Simulation summary

EAM (force field) run on Ti2PdPt (C2/m) finished: V/N = 16.4 Å³ per atom
HSE06 run on CsTlZn2Sb2 (P-3m1, No. 164) finished: V/N = 33.3 Å³ per atom
PBEsol run on Cs2I3BrF2 (I4mm, No. 107) finished: V/N = 36.5 Å³ per atom
PET-OMAD-S (machine-learned potential) run on Ti5Pd (P2/m) finished: V/N = 16.0 Å³ per atom
r²SCAN+rVV10 run on In4AlAs5 (I-4) finished: V/N = 26.9 Å³ per atom
PBEsol run on Fe2Pt2Cu3Ni3 (Pm) finished: V/N = 12.1 Å³ per atom
r2SCAN run on Al2SiO5 (Cmcm, No. 63) finished: V/N = 9.2 Å³ per atom [experiment: Al2SiO5 (P-1): volume = 9.17 Å³/atom (diffraction)]
PET-OMAD-S (machine-learned potential) run on Ru2Si (C2/m, No. 12) finished: V/N = 12.8 Å³ per atom
HSE06 run on La2Au3AgAl4 (P-4m2, No. 115) finished: V/N = 20.9 Å³ per atom
r²SCAN-L run on ZrTiFe4Zn40 (F-43m, No. 216) finished: V/N = 14.3 Å³ per atom
PET-MAD-S 1.6 (machine-learned potential) run on Li2Al2SeS3 (C2) finished: V/N = 20.7 Å³ per atom
HSE06 run on Ga4Te5Se (P1, No. 1) finished: V/N = 31.2 Å³ per atom
BEEF-vdW run on SiTeS (C2) finished: V/N = 35.4 Å³ per atom
PET-OMat-S (machine-learned potential) run on Pd5Pt7Al4 (Amm2, No. 38) finished: V/N = 15.0 Å³ per atom
HSE06 run on CaTaNO2 (I4/mcm, No. 140) finished: V/N = 12.1 Å³ per atom
HSE06 run on LaPd3Ge (Imma, No. 74) finished: V/N = 20.0 Å³ per atom
r2SCAN run on ZrTi3N2 (Amm2, No. 38) finished: V/N = 13.2 Å³ per atom
r2SCAN run on Au2AgIn (I-4m2, No. 119) finished: V/N = 18.4 Å³ per atom
PBEsol run on CaCu2O3 (Pmmn) finished: V/N = 12.1 Å³ per atom
PET-OMAD-S (machine-learned potential) run on Ti4InSn (P-6m2) finished: V/N = 17.8 Å³ per atom
PBEsol run on CaIr2Sn2 (P4/nmm) finished: V/N = 21.1 Å³ per atom
PBEsol+U run on Ba2UCoO6 (Fm-3m, No. 225) finished: V/N = 14.4 Å³ per atom
PET-OMat-S (machine-learned potential) run on WMn2Ga (Fm-3m, No. 225) finished: V/N = 13.0 Å³ per atom
PBEsol run on HfIrCuAl (F-43m, No. 216) finished: V/N = 15.1 Å³ per atom